Calculated properties

monoclinic Mo2Ni3O6 (space group No. 12) / r²SCAN+U / volume: 10.7 Å³ per atom
calciotantite (CaO11Ta4) / HSE06 / volume: 12.8 Å³ per atom; vs observed: volume 12.84 Å³/atom (diffraction)
tetragonal Re5Si3 (space group No. 140) / r2SCAN / volume: 13.5 Å³ per atom
tetragonal Ca3ClH3 (space group No. 129) / r2SCAN / volume: 19.1 Å³ per atom
rhombohedral Cr2S3 (space group No. 148) / r2SCAN / volume: 17.2 Å³ per atom
tetragonal O2Si (space group No. 122) / r2SCAN / volume: 11.1 Å³ per atom; vs observed: O2Si (P3121): volume 12.58 Å³/atom (diffraction)
Ba11InSb2As7 (space group Iba2) / r²SCAN+rVV10 / volume: 34.8 Å³ per atom
orthorhombic Al2HfO5 (space group No. 63) / r2SCAN / volume: 11.0 Å³ per atom